Calculated properties

We ran r2SCAN+D3(BJ)-ATM on a two-dimensional (2D) nanosheet of Nb2WMo2S10 [Cm, No. 8] (2 layers) and found that its DOS within ~0.2 eV of EF is 0.325 states/eV per atom.
When MgSc3Ni2(110) [P4/mmm, No. 123] (4.4 Å film) is calculated with LDA, the DOS within ~0.2 eV of EF is 0.879 states/eV per atom.
We ran HSE06 on Sc6Au5Ga(010) [Cmmm, No. 65] (7.1 Å film) (remark: doubtful) and found that its DOS within ~0.2 eV of EF is 0.538 states/eV per atom.
We ran mBEEF on Pd2Sn3 [P63/mmc, No. 194] and found that its DOS within ~0.2 eV of EF is 0.304 states/eV per atom.
When LaBi2Sb2(110) [Cmcm, No. 63] (8.8 Å film) is calculated with PBEsol, the DOS within ~0.2 eV of EF is 0.631 states/eV per atom.
When TiTa2Ru4Al(11-20) [R-3m, No. 166] (8.7 Å film) is calculated with HSE06, the DOS within ~0.2 eV of EF is 0.427 states/eV per atom.
We ran PBEsol on φ-AgIn2(100) (10.2 Å film) and found that its DOS within ~0.2 eV of EF is 0.470 states/eV per atom.
We ran r2SCAN+D3(BJ) on Sr8MgIn2(001) [Immm, No. 71] (16.1 Å film) and found that its DOS within ~0.2 eV of EF is 0.598 states/eV per atom.
When Mn2GaGe [I4mm, No. 107] is calculated with HSE06, the DOS within ~0.2 eV of EF is 0.396 states/eV per atom, the spin polarisation near the Fermi level is -38.14 % and the largest local magnetic moment (spin contribution) is 3.879 μ_B.
When MgRuNiAl(110) [F-43m, No. 216] (16.8 Å film) is calculated with HSE06 (remark: doubtful), the DOS within ~0.2 eV of EF is 0.363 states/eV per atom.
We ran MS-B86bl on a film, in (110) orientation, of YScPd2 (about 7 Å thick, with Cu for the outermost Pd) and found that its DOS within ~0.2 eV of EF is 0.901 states/eV per atom.
We ran HSE06 on Hf4AuSnN2(11-20) [P-6m2, No. 187] (4.8 Å film) and found that its DOS within ~0.2 eV of EF is 0.498 states/eV per atom.
We ran r2SCAN+D3(BJ)-ATM+SOC on a two-dimensional (2D) nanosheet of titanium ditelluride [P63mc, No. 186] (4 layers) and found that its DOS within ~0.2 eV of EF is 0.442 states/eV per atom.
When Ni5CuAl4(101) [P4/mmm, No. 123] (11.3 Å film) is calculated with optPBE-vdW, the DOS within ~0.2 eV of EF is 0.522 states/eV per atom.
When MgNb2Ir3(101) [P4/mmm, No. 123] (11.3 Å film) is calculated with LDA, the DOS within ~0.2 eV of EF is 0.695 states/eV per atom.
When a film, in (100) orientation, of VZnGa2 (about 9 Å thick, with Mo for the outermost V) is calculated with HSE06, the DOS within ~0.2 eV of EF is 0.361 states/eV per atom, the spin polarisation near the Fermi level is -20.85 % and the largest local magnetic moment (spin contribution) is 1.882 μ_B.
When NiSe [R-3m] is calculated with r2SCAN+D3(BJ), the DOS within ~0.2 eV of EF is 0.724 states/eV per atom and the average Fermi velocity is 4.252 10⁵ m/s.
We ran HSE06 on TaNbNi(010) [Fddd, No. 70] (6.3 Å film) and found that its DOS within ~0.2 eV of EF is 0.782 states/eV per atom.
When the (10-10) surface of Ti3Cu4Ge2 [P-62m] (21.2 Å film) is calculated with HSE06, the DOS within ~0.2 eV of EF is 0.342 states/eV per atom.
When Fe8Zn(100) [I4/mmm, No. 139] (8.4 Å film) is calculated with HISS, the DOS within ~0.2 eV of EF is 0.321 states/eV per atom, the spin polarisation near the Fermi level is -9.32 % and the largest local magnetic moment (spin contribution) is 3.302 μ_B.
When TiPdNiAu(100) [I-4m2, No. 119] (5.8 Å film) is calculated with MS-B86bl, the DOS within ~0.2 eV of EF is 0.906 states/eV per atom.
When IrCoNiAl3(010) [Amm2, No. 38] (4.1 Å film) is calculated with PBEsol, the DOS within ~0.2 eV of EF is 0.752 states/eV per atom and the largest local magnetic moment (spin contribution) is 0.000 μ_B.
When Y2AgSe(001) [Cmcm, No. 63] (4.1 Å film) is calculated with MS-PBEl, the DOS within ~0.2 eV of EF is 0.752 states/eV per atom.
When CoNi2InSb(11-20) [P-6m2, No. 187] (6.2 Å film) is calculated with SCAN+rVV10, the DOS within ~0.2 eV of EF is 0.820 states/eV per atom.
We ran LDA on W2IrRh [I4/mmm, No. 139] and found that its DOS within ~0.2 eV of EF is 0.457 states/eV per atom and its average Fermi velocity is 7.287 10⁵ m/s.
We ran HSE03 on a (110) film of LaSb (about 15 Å thick) (remark: doubtful) and found that its DOS within ~0.2 eV of EF is 0.360 states/eV per atom.
We ran PBEsol on Sc2IrAl [P4/mmm] and found that its DOS within ~0.2 eV of EF is 0.485 states/eV per atom, its average Fermi velocity is 4.701 10⁵ m/s, its shear modulus (VRH average) is 30.16 GPa, its Hill-averaged Young's modulus is 83.21 GPa, its elastic stiffness c11 is 132.2 GPa and its elastic stiffness c12 is 131.1 GPa.
When neptunium antimonide [Fm-3m, No. 225] is calculated with MS-PBEl, the DOS within ~0.2 eV of EF is 1.840 states/eV per atom, the average Fermi velocity is 0.928 10⁵ m/s, the spin polarisation near the Fermi level is 91.82 % and the largest local magnetic moment (spin contribution) is 3.747 μ_B. When it is measured, the ordered moment is 2.5 μB (for Np, by neutron diffraction, on a polycrystal).
When V4Pd [Fmmm, No. 69] is calculated with HSE06, the DOS within ~0.2 eV of EF is 0.840 states/eV per atom.
When the (110) surface of SnHgS2 [P-1] (9.2 Å film) is calculated with PBEsol, the DOS within ~0.2 eV of EF is 0.190 states/eV per atom.
When Sc3Ga(311) [Pm-3m, No. 221] (7.8 Å film) is calculated with r2SCAN, the DOS within ~0.2 eV of EF is 1.394 states/eV per atom.
When the (110) surface of TaMo2 [P4/mmm] (6.7 Å film) is calculated with LDA (VWN), the DOS within ~0.2 eV of EF is 1.195 states/eV per atom.